Computed values

We ran r2SCAN+D3(BJ) on monoclinic IrCu in C2/m and found that its average volume per atom is 13.5 A^3/atom. We ran PBE+D3(BJ) on rhombohedral MgZnNBr in R3m and found that its average volume per atom is 14.8 A^3/atom. When MnCo3 in Pm-3m is calculated with MEAM (force field), the average volume per atom is 11.2 A^3/atom. We ran r2SCAN on tetragonal B2AsSb in P-4m2 (+2% isotropic strain within the (001) plane) and found that its average volume per atom is 16.3 A^3/atom. Experiment gives unstrained CaAgAs (P-62m) a volume of 21.32 Å³/atom (diffraction). When CaAgAs in P63/mmc (+3% uniaxial strain along [11-20]) is calculated with PBEsol, the average volume per atom is 21.9 A^3/atom. When unstrained LaAlO3 (R-3c) is measured, the volume is 10.85 Å³/atom (diffraction). We ran LDA on rhombohedral perovskite lanthanum aluminum oxide (uniaxially strained by +0.8% along [1-100]) and found that its average volume per atom is 10.6 A^3/atom. Experimentally, CsI (Pm-3m) has a volume of 47.62 Å³/atom (diffraction). We ran revPBE on cubic CsI (caesium iodide) in Fm-3m and found that its average volume per atom is 60.2 A^3/atom. When orthorhombic Ru4IrNi3 in Fmm2 (-1% isotropic strain within the (010) plane) is calculated with PET-OMat-S (machine-learned potential), the average volume per atom is 12.7 A^3/atom. When Si3Ge5 in Pm (+1% biaxial strain in the (010) plane) is calculated with PET-MAD-S 1.6 (machine-learned potential), the average volume per atom is 22.1 A^3/atom. As measured, Bi2Pd (I4/mmm) has a volume of 24.46 Å³/atom (diffraction). When tetragonal Bi2Pd in I4/mmm is calculated with rev-vdW-DF2, the average volume per atom is 24.8 A^3/atom. When orthorhombic GeSi5 in Imm2 is calculated with PBEsol, the average volume per atom is 20.4 A^3/atom. When tetragonal MgSr2TeO6 in P4/mmm (P4/mmm atomic arrangement with 67% mixed pairs) is calculated with PBEsol, the average volume per atom is 12.7 A^3/atom. We ran MACE-MPA-0 (machine-learned potential) on rhombohedral Ti3Mo3Co7 in R3m (+0.75% isotropic strain within the (11-20) plane) and found that its average volume per atom is 13.0 A^3/atom. When Zr2Ti3N5 in I4/mmm (-0.75% biaxial strain in the (001) plane) is calculated with PBEsol, the average volume per atom is 10.3 A^3/atom. We ran GFN1-xTB (tight binding) on W4S5Se3 in Pm (Pm order with 25% unlike pairs) and found that its average volume per atom is 17.6 A^3/atom. We ran LDA on trigonal In6As5Sb in P3m1 (-1.5% isotropic strain within the (11-20) plane) and found that its average volume per atom is 28.2 A^3/atom. We ran PBEsol on orthorhombic ordered PbZr0.5Ti0.5O3 in Pmm2 and found that its average volume per atom is 13.8 A^3/atom. When orthorhombic Mo3ReS8 in Imm2 (uniaxially strained by +1.2% along [100]) is calculated with PBE+D3(BJ), the average volume per atom is 17.3 A^3/atom. We ran SevenNet-0 (machine-learned potential) on trigonal AgCuSn2 in P-3m1 and found that its average volume per atom is 21.6 A^3/atom. We ran CHGNet 0.3.0 (machine-learned potential) on GaAl2Sb2As in Imm2 (+0.5% biaxial strain in the (001) plane) and found that its average volume per atom is 27.6 A^3/atom. When monoclinic K2Y2S3O in Pm is calculated with MACE-MPA-0 (machine-learned potential), the average volume per atom is 24.3 A^3/atom. When orthorhombic In2GaP2As in Imm2 is calculated with PBE+D3, the average volume per atom is 25.2 A^3/atom. When Ti (P63/mmc) is measured, the volume is 17.66 Å³/atom (diffraction). When fcc titanium is calculated with TPSS, the average volume per atom is 16.9 A^3/atom. When monoclinic PtCo3Ge2Si2 in Pm (under 3 GPa) is calculated with PBEsol, the average volume per atom is 12.7 A^3/atom. When monoclinic CoNi3Ge2Si2 in Pm (+1.6% isotropic strain within the (010) plane) is calculated with PBE, the average volume per atom is 12.9 A^3/atom. We ran vdW-DF-cx on trigonal ordered Mg0.5Cd0.5S0.5Se0.5 in P3m1 and found that its average volume per atom is 26.2 A^3/atom. When monoclinic ordered Bi2Te1.5S0.5Se in Pm is calculated with PET-MAD-S 1.6+D3(BJ) (machine-learned potential), the average volume per atom is 31.3 A^3/atom. We ran PBE on MgZnHfSiO6 in R3 and found that its average volume per atom is 10.3 A^3/atom. We ran PBE+U on monoclinic HgCrV3O10 in C2/m and found that its average volume per atom is 13.9 A^3/atom. We ran PET-MAD-S 1.6 (machine-learned potential) on cubic BaLi4La in F-43m and found that its average volume per atom is 30.1 A^3/atom. In the lab, ZrAl3 (I4/mmm) shows a volume of 17.28 Å³/atom (diffraction). We ran PET-OMAD-S (machine-learned potential) on D023 zirconium trialuminide in I4/mmm and found that its average volume per atom is 17.0 A^3/atom. We ran PBE on monoclinic Ti2GeO6 in C2 and found that its average volume per atom is 18.2 A^3/atom.